{"compound": "TaMoPt2Se8", "space_group": "P-6m2, hexagonal", "system": "+1.6% uniaxial strain parallel to [1-100]", "method": "r2SCAN+rVV10", "atomic volume [Å3/atom]": 21.8}
{"compound": "W2Mo2BP", "space_group": "P21, monoclinic", "method": "r²SCAN", "atomic volume [Å3/atom]": 14.0}
{"compound": "InSn", "space_group": "Cmme", "system": "-1.5% biaxial strain in the (100) plane", "method": "GGA-PBE", "atomic volume [Å3/atom]": 27.8}
{"compound": "SnGe5N8", "space_group": "Pm, monoclinic", "system": "(001)-plane biaxial strain: +2.4%", "method": "PET-OMat-S (machine-learned potential)", "atomic volume [Å3/atom]": 13.8}
{"compound": "Ga2Al2PAs3", "space_group": "Cm, monoclinic", "method": "GGA-PBEsol", "atomic volume [Å3/atom]": 22.1}
{"compound": "W2CrAlN2", "space_group": "P4mm, tetragonal", "system": "(001)-plane biaxial strain: -0.5%", "method": "SevenNet-0 (machine-learned potential)", "remark": "doubtful: it relaxed to a cell whose proportions differ from the given one's by over 8%", "atomic volume [Å3/atom]": 10.7}
{"compound": "MoReS2Te2", "space_group": "Imm2, orthorhombic", "method": "GGA-PBE", "atomic volume [Å3/atom]": 22.4}
{"compound": "L12 MnPt3", "space_group": "Pm-3m", "system": "spins alternating (001) planes", "method": "optB88-vdW", "atomic volume [Å3/atom]": 15.2, "experiment": "MnPt3 (Pm-3m): volume 14.80 Å³/atom (diffraction)"}
{"compound": "MgO", "space_group": "P42/mnm", "system": "+1% uniaxial strain along [001]", "method": "GGA-PBEsol", "atomic volume [Å3/atom]": 12.4, "experiment": "unstrained MgO (Fm-3m): volume 9.34 Å³/atom (296 K, diffraction)"}
{"compound": "HfRu2NiSi4", "space_group": "Pm, monoclinic", "method": "r²SCAN", "atomic volume [Å3/atom]": 14.3}
{"compound": "TiWO5", "space_group": "Pmn21", "method": "PET-OMat-S (machine-learned potential)", "atomic volume [Å3/atom]": 13.6}
{"compound": "Al3AsSb2", "space_group": "Imm2, orthorhombic", "system": "(001)-plane biaxial strain: +2.4%", "method": "PET-OMat-S (machine-learned potential)", "atomic volume [Å3/atom]": 28.5}